DFT results

HSEsol gives In17TaSb6S36 (Pm, #6) a V/N of 22.9 Å³/atom.
r2SCAN gives MgSc5Nb6O24 (P1) a V/N of 11.6 Å³/atom.
r2SCAN gives IrPd8Au3Sb12 (P-31m) a V/N of 21.3 Å³/atom.
r2SCAN+rVV10 gives Sc3Ge6SbTe12 (P-1, #2) a V/N of 29.0 Å³/atom.
r2SCAN gives Nd4SmTbTa2N8 (C2/m) a V/N of 14.5 Å³/atom.
r2SCANh gives Sc2Hf3Co3Cu2Sn2Sb3 (Imm2, #44) a V/N of 18.7 Å³/atom.
r2SCAN gives Ti3Tl2B4 (R-3m) a V/N of 12.8 Å³/atom.
r2SCAN gives InTaF6 (R-3m, #166) a V/N of 16.9 Å³/atom.
r2SCAN+rVV10 predicts that chalcopyrite GaAlP2 has a V/N of 20.3 Å³/atom.
r2SCAN predicts that Be2In2O5 (P-1, #2) has a V/N of 11.5 Å³/atom.
r2SCAN gives Co2ZnB2 (Pmmn, #59) a V/N of 8.8 Å³/atom.
r2SCAN+rVV10 predicts that 3R-MoS2 (R3m) has a V/N of 18.0 Å³/atom. Experiment gives MoS2 (R3m) a volume of 17.61 Å³/atom (diffraction).
r2SCAN+rVV10 gives Ba3ScRhAsO4 (P4/nmm) a V/N of 18.6 Å³/atom.
r2SCAN predicts that Ga19B5N24 (P1, #1) (treated as non-magnetic) has a V/N of 10.6 Å³/atom.
r2SCAN gives Sc2WRe5N12 (Amm2, #38) a V/N of 11.4 Å³/atom.
r2SCAN+rVV10 predicts that Na2Th2Ir5Si5 (P4/nmm) has a V/N of 19.0 Å³/atom.